Calculated properties

Within PBEsol, TiGeSi2O8 in P3m1 is found to have a volume of 19.5 Å³ per atom. barium zirconium titanium oxide (Ba2ZrTiO6) in Pmm2, no. 25 ((001)-plane biaxial strain: -2%) was studied in PBEsol, where its volume equals 13.6 Å³ per atom. hafnium tungsten molybdenum sulfide (HfW2MoS8) in P-6m2, no. 187 was studied in PBE+D3(BJ), where its volume equals 18.2 Å³ per atom. Within LDA, SnOS in P213, no. 198 is found to have a volume of 15.3 Å³ per atom. Cr2SeTe in Amm2, no. 38 ((100)-plane biaxial strain: -2.25%) was studied in MACE-MPA-0 (machine-learned potential), where its volume equals 20.8 Å³ per atom. CoAgGa in P3m1 (no spin) was studied in PBEsol, where its volume equals 13.9 Å³ per atom. Within LDA+U, WMoO6 in Pm is found to have a volume of 12.0 Å³ per atom. Sn2SSe in P4/mmm, no. 123 was studied in PBE, where its volume equals 26.4 Å³ per atom. tantalum niobium phosphide (TaNbP2) in Pmmn, no. 59 was studied in r2SCAN, where its volume equals 16.2 Å³ per atom. SnPtS2Te2 in P2/m (+0.75% biaxial strain in the (001) plane) was studied in PBEsol, where its volume equals 24.3 Å³ per atom. fcc titanium was studied in WC, where its volume equals 16.8 Å³ per atom. Experimentally, Ti (P63/mmc) has a volume of 17.66 Å³/atom (diffraction). Within PBE, Fe2BSb in P21, no. 4 ((001)-plane biaxial strain: +1.5%) is found to have a volume of 14.1 Å³ per atom. SiWO5 in I4mm (at 20 GPa) was studied in PET-OMat-S (machine-learned potential), where its volume equals 13.4 Å³ per atom. Ta (elemental tantalum) in Im-3m, no. 229 was studied in r2SCAN, where its volume equals 18.2 Å³ per atom. In the lab, Ta (Im-3m) shows a volume of 18.01 Å³/atom (diffraction). HfZrVN3 in P3m1 (-1.6% biaxial strain in the (0001) plane) was studied in PBEsol (remark: doubtful), where its volume equals 10.4 Å³ per atom. Within PBE, scandium indium nitride (Sc3InN4) in C2/m, no. 12 (under 3 GPa) is found to have a volume of 11.7 Å³ per atom. dhcp gold (uniaxial strain ε = -1.5% along [0001]) was studied in PBEsol, where its volume equals 17.3 Å³ per atom. In the lab, unstrained Au (Fm-3m) shows a volume of 16.88 Å³/atom (293 K, diffraction). Within rev-vdW-DF2, NbHfSe2Te2 in P2/m is found to have a volume of 25.6 Å³ per atom. Within PBEsol, rock-salt lithium chloride in Fm-3m, no. 225 ((110)-plane biaxial strain: -2%) is found to have a volume of 15.7 Å³ per atom. As measured, unstrained LiCl (Fm-3m) has a volume of 17.00 Å³/atom (diffraction). Within PBE+D3(BJ), wurtzite indium monoarsenide is found to have a volume of 29.0 Å³ per atom. Measurements on InAs (F-43m) find a volume of 27.79 Å³/atom (diffraction). Within MEAM (force field), Ni3Pd intermetallic in Fm-3m, no. 225 (under 4 GPa) is found to have a volume of 11.8 Å³ per atom. Cd2Zn8S8TeSe in Pm was studied in Stillinger-Weber (force field), where its volume equals 22.0 Å³ per atom. Within PBEsol, hafnium niobium nitride (HfNb2N3) in P-3m1, no. 164 is found to have a volume of 10.8 Å³ per atom. Within GFN1-xTB (tight binding), Ga6AlSb2As5 in Cm is found to have a volume of 25.0 Å³ per atom. Within PBE, calcium titanium tantalum oxide (Ca2TiTaO6) in P4/mmm, no. 123 (under 12 GPa) is found to have a volume of 11.7 Å³ per atom. MnO (manganous oxide) in P42/mmc, no. 131 was studied in PBEsol (remark: not the ground state), where its volume equals 10.8 Å³ per atom. Experimentally, MnO (Fm-3m) has a volume of 10.99 Å³/atom (diffraction). Sn3HfS6Se2 in Cm, no. 8 was studied in AM05, where its volume equals 24.2 Å³ per atom. Within PBE+D3(BJ), Bi2SbTe3 in P3m1, no. 156 ((0001)-plane biaxial strain: -1%) is found to have a volume of 32.5 Å³ per atom. potassium chromium selenide (KCrSe2) in R-3m, no. 166 was studied in PET-OMat-S (machine-learned potential), where its volume equals 24.0 Å³ per atom. HfTiO4 (hafnium titanate) in Pc, no. 7 was studied in PBEsol, where its volume equals 10.7 Å³ per atom. zinc-blende CdS in F-43m was studied in r2SCAN+D3(BJ), where its volume equals 24.9 Å³ per atom. When CdS (F-43m) is measured, the volume is 24.81 Å³/atom (diffraction). Sc2Ge2S5 in P-3m1, no. 164 was studied in LDA, where its volume equals 19.4 Å³ per atom.